* K3W4O12 [Im-3m], at 8 GPa: DFT (PBEsol) unit-cell edge length a 7.688 Å, mass density 7.635 g/cc, average distance from each atom to its closest neighbor 2.046 Å, min. O–1NN distance 1.922 Å, maximum distance from O to its first-shell neighbors 1.922 Å, volumetric change -3.219 %
* Hf3Al3C5 [P63/mmc], +2% biaxial strain in the (10-10) plane: SevenNet-l3i5 (machine-learned potential) elastic strain energy 11.19 meV/atom, mean in-plane stress (negative in compression) 7.247 GPa
* Sc2InN3 [I4/mmm, No. 139], (001) plane strained biaxially by -1.5%, remaining dimensions unchanged: DFT (PBE) elastic strain energy 8.294 meV/atom, mean in-plane stress (negative in compression) -7.351 GPa
* GeSSe [P3m1, No. 156]: PBE+D3(BJ) mass density 4.898 g/cc, average distance from each atom to its closest neighbor 2.480 Å, unit-cell edge length a 3.508 Å, c-axis lattice parameter 5.844 Å, average distance from the Ge site to its 6 nearest neighbors 2.493 Å; vs experiment: GeSSe (β): density 3.6 g/cm³ (after shock compression)
* ordered Sn0.75Ge0.25O2 [R-3, No. 148]: PET-OMAD-S+D3(BJ) (machine-learned potential) average volume per atom 10 Å³ per atom
* VZrS2Te2 [P-6m2, No. 187], lattice fixed to that of WZrS2Te2: rVV10 magnetization M 0.2 Bohr magnetons per atom
* ordered Ge0.1Si0.9 [Imm2, No. 44]: DFT (PBEsol) (remark: doubtful) CBM effective mass 0.25 m_0
* cubic perovskite STO, +2% equibiaxial strain in (001): DFT (r2SCAN) CBM effective mass 0.65 m_0; vs experiment: SrTiO3 (Pm-3m): electron mass 1.8 mₑ (roughly, a density-of-states mass, at light doping, below 9 K, from the electronic specific heat, on Nb-doped single crystals)
* TiSi3O8 [P2/m, No. 10]: SevenNet-l3i5 (machine-learned potential) E_form -2.7 eV per atom
* Ga2AlP3 [I-4m2, No. 119], -0.8% equibiaxial strain in (001): DFT (PBE) calculated direct band gap 1.834 eV
* Si5C4Ge [R3m]: rVV10 E_form 0.0 eV per atom
* Zr2WTiSi4 [Pm, No. 6], ε_[100] = -2.4%, uniaxial: DFT-LDA average volume per atom 15 Å³ per atom
* Co2AgCu [R3m, No. 160], (0001) plane strained biaxially by +2%, remaining dimensions unchanged: DFT (PBEsol) average distance from each atom to its closest neighbor 2.490 Å, min. Cu–1NN distance 2.539 Å, maximum distance from Cu to its first-shell neighbors 2.747 Å
* InGaNAs [P3m1]: SCAN density of electronic states g(E) within roughly 0.2 eV on either side of the Fermi level 0.276 states/eV per atom
* ordered GaTe0.5S0.5 [R-3m, No. 166]: PET-MAD-S 1.6 (machine-learned potential) elastic stiffness c44 21.48 GPa, isotropic Poisson ratio (VRH) 0.330, vL (polycrystal) 3.898 km s⁻¹, S-wave velocity of the polycrystalline material 1.963 km s⁻¹, θD from the mean sound velocity 235.7 K
* VW3 [Cmmm, No. 65], +0.8% equibiaxial strain in (010): DFT (r2SCAN) lowest zone-centre optic mode frequency (negative when imaginary) 94.70 cm-1
* ZrGe2 [Fddd]: PET-OMAD-S (machine-learned potential) E_form -0.6 eV per atom
* Hf6Ni7Ga8Al8 [Fm-3m, No. 225]: DFT (PBE) E_form -0.5 eV per atom
* Sr2MnMoO6 [Fm-3m, No. 225], pressure: 4.5 GPa: DFT (PBE) (remark: doubtful) density of electronic states g(E) within roughly 0.2 eV on either side of the Fermi level 0.278 states/eV per atom, spin polarization near EF -50.80 %, maximum local spin moment 1.978 μB; vs experiment: Sr2MnMoO6 (P21/c) at ambient pressure: ordered moment 4.17 μB (for Mn, 1.8 K, neutron powder diffraction)
* Cd8S2Se3Te3 [Pm]: Stillinger-Weber (force field) average volume per atom 29 Å³ per atom
* SnSi7C8 [P3m1], -3% uniaxial strain along [11-20]: DFT (PBE) elastic strain energy 13.65 meV/atom, σ_uniaxial (tensile > 0) -13.23 GPa
* LuCr4Mn3O12 [Im-3]: PBE+U maximum local spin moment 3.980 μB
* titania(B) [C2/m, No. 12]: LAK calculated band gap 3.4 eV; vs experiment: band gap 3.0 eV (TiO2 (B), n-type)
* ThRh2Si2 [I4/mmm, No. 139], (100) plane strained biaxially by +2.4%, remaining dimensions unchanged: DFT (r2SCAN) density of electronic states g(E) within roughly 0.2 eV on either side of the Fermi level 0.539 states/eV per atom, elastic strain energy 23.03 meV/atom, mean in-plane stress (negative in compression) 8.399 GPa